DFT results

Compound; Space group; Case; Theory; Mean atomic volume [Å^3/atom]; experiment
MgY2Ag; P4/mmm, tetragonal; -; DFT (r2SCAN); 25.7; -
HgSe; P42/mnm; -; DFT (PBEsol); 30.5; HgSe (F-43m): volume 27.98 Å³/atom (diffraction)
NbRhIr2; P4/mmm; -; DFT (PBEsol); 14.5; -
antiperovskite Ca3SnO; Pm-3m, cubic; -3% strain applied along the [111] axis; DFT (PBEsol); 21.4; unstrained Ca3SnO (Pm-3m): volume 22.59 Å³/atom (diffraction)
MnCo2Pd; P4mm, tetragonal; -; PET-OMat-S (machine-learned potential); 12.8; -
TaRh; Cmcm, orthorhombic; -; DFT (LDA); 15.4; -
MgCdZn3S5; R3m, rhombohedral; -; DFT (PBEsol); 20.9; -
BaMgAl3; F222, orthorhombic; -; DFT (r2SCAN); 25.2; -
Ga2AlBP4; Amm2, orthorhombic; -; GFN1-xTB (tight binding); 19.6; -
chalcopyrite Ga0.5Al0.5P; -; -; DFT (r2SCAN); 20.4; -
Ge3Sn6C; R3m; -; DFT (r2SCAN); 27.5; -
AlSBr; C2/m, monoclinic; -; r2SCAN+rVV10; 25.8; -
Li3PO4; P-43m; -; B1WC; 15.3; Li3PO4 (Pnma): volume 9.83 Å³/atom (diffraction)
CaO; -; pressurized to 4 GPa; AFQMC; 13.5; CaO (Fm-3m) at ambient pressure: volume 13.92 Å³/atom (298 K, diffraction)
PdIn; Pm-3m, cubic; -; DFT (PBEsol); 17.1; -
BaSr2CaSe4; P2/m, monoclinic; -; hybrid DFT (HSE06); 31.2; -
LaRuIrB2; I-4m2, tetragonal; -; vdW-DF; 16.5; -
W3Ru; Immm, orthorhombic; -; DFT (PBEsol); 15.2; -
BaSr5O6; P-62m; -; DFT (LDA); 16.6; -
La2NiRhGe6; Amm2, orthorhombic; -; DFT (r2SCAN); 19.3; -
PtCuZn; I4mm, tetragonal; -; SCAN; 13.0; -
IrRh; P-6m2, hexagonal; -; mBEEF; 13.5; -
cubic BN; -; -; PBEsol+D3(BJ); 5.8; volume 5.91 Å³/atom (diffraction)
Ge5Si2C; Cmm2, orthorhombic; pressurized to 4 GPa; DFT (r2SCAN); 18.1; -
LuCu4In; F-43m, cubic; -; DFT (r2SCAN); 14.9; -
AlSiS; R-3m; -; rVV10; 21.9; -
HfTaGaC; P-3m1, trigonal; +0.5% (11-20) biaxial strain; PET-MAD-S 1.6 (machine-learned potential); 15.3; -
MgZn2S2Te; P3m1; -; AM05; 23.4; -
Cs2NaInH6; Fm-3m, cubic; -; PET-MAD-S 1.6 (machine-learned potential); 17.5; -
ordered CaS0.5Te0.5; R3m, rhombohedral; -; DFT (r2SCAN); 27.9; -
InGa2Al3Sb6; P3m1, trigonal; -; DFT (LDA); 29.0; -
Ca2MgNAs; P4/mmm, tetragonal; -; WC; 18.9; -